Computed values

We ran r²SCAN+rVV10 on Rb2CaMgBi2 (Pccm) and found that its calculated minimum direct band gap is 1.24 eV.

We ran r2SCAN on GdAu (Pmma) and found that its E_form is -0.85 eV per atom.

When PbHgO2 (R-3m) is calculated with r2SCAN, the net magnetic moment μ is 0.00 μB per atom.

We ran r2SCAN on La2Pt2InH2 (P4/mbm) and found that its volume per atom is 18.8 A^3/atom.

When PbPtSe (Pca21) is calculated with r²SCAN+rVV10, the volume per atom is 21.8 A^3/atom.

When La2MnCrO6 (P-1) is calculated with r2SCAN, the crystallographic density D_x is 6.68 g/cm3, the E_hull (compound itself excluded from the hull) is 22 meV atom⁻¹ and the E_coh is 6.24 eV per atom.

We ran r2SCAN on ZnSnF6 (R-3) and found that its volume per atom is 13.3 A^3/atom. Experimentally, it has a volume of 13.55 Å³/atom (diffraction).

When β-CrO(OH) (Pmn21) is calculated with r²SCAN+U, the net magnetic moment μ is 0.00 μB per atom.